Simulation summary

Ba2ZrPbO6 (Fm-3m), -2% biaxial strain in the (111) plane; DFT (PBE); V/N 15.6 Å³/atom
CaCdGeP2 (P63mc), -1% uniaxial strain along [11-20]; SevenNet-l3i5 (machine-learned potential); V/N 23.8 Å³/atom
InSn (P6₃/mmc); DFT-LDA (remark: doubtful); DOS near EF (about ±0.2 eV) 0.551 states/eV per atom; mean Fermi velocity ⟨vF⟩ 10.72 10⁵ m/s
B2 CoAl (Pm-3m); DFT (r2SCAN); V/N 11.2 Å³/atom
Sc₃InB₂N₆ (C2); DFT (PBEsol); formation energy from the elements -0.85 eV/atom
ZnHF (F4̄3m); PET-MAD-S 1.6 (machine-learned potential); formation energy from the elements -0.88 eV/atom
γ-MoC (P-6m2), +1% uniaxial strain along [0001]; DFT (r2SCAN); DOS near EF (about ±0.2 eV) 0.199 states/eV per atom; mean Fermi velocity ⟨vF⟩ 5.647 10⁵ m/s; energy difference ΔE with respect to the unstrained lattice 2.439 meV per atom; uniaxial stress σ (positive in tension) 7.999 GPa
ordered Al₀.₂₅In₀.₇₅As (P4̄3m); DFT (PBE); lowest zone-center optical phonon frequency (negative if imaginary) 49.74 cm^-1
Pb₆OTe₅ (C2/m), -2.4% (001) biaxial strain; DFT (PBEsol); theoretical Eg^dir 0.593 eV
TiWO₅ (Pmc2₁), -2% (001) biaxial strain; DFT (PBE); a-axis lattice constant 3.422 angstrom; unit-cell edge length b 5.462 angstrom; cell parameter along the c axis 12.01 angstrom; density 4.610 g/cc; mean nearest-neighbor separation 1.818 angstrom; minimum distance from W to its nearest neighbors 1.752 angstrom
CuAu-type In₀.₅Ga₀.₅P; DFT (PBEsol) (remark: without LO-TO splitting); maximum zone-center phonon frequency (no LO-TO splitting) 337 cm^-1; vs experiment: In0.5Ga0.5P (alloy, F-43m): highest zone-centre phonon 372 cm⁻¹ (infrared transmission)
MgZn₂O₃ (I4̄m2), +0.5% (100) biaxial strain; DFT (PBE); theoretical Eg^dir 1.468 eV; vs experiment: MgZn2O3 (alloy, P63mc): band gap 3.99 eV (film, optical transmission)
R8 Si (R3̄); DFT (r2SCAN) (remark: doubtful: it includes the strain energy of another functional's geometry); ΔE vs. the cubic diamond phase 196.3 meV per atom
SnGeSb₄Se₈, atomically thin sheet; PBE+D3(BJ) (remark: doubtful: the gap is so narrow that the bands may be crossed or inverted); theoretical Eg^dir 0.319 eV
Ga4P2AsSb (Cm), +1.5% shear strain between [100] and [010]; PET-MAD-S 1.6 (machine-learned potential); energy difference ΔE with respect to the unstrained lattice 0.566 meV per atom; shearing stress 0.509 GPa
ordered W₀.₅Mo₀.₅Si₂ (P2), +1.6% (010) biaxial strain; HSE03; theoretical energy band gap 0.29 eV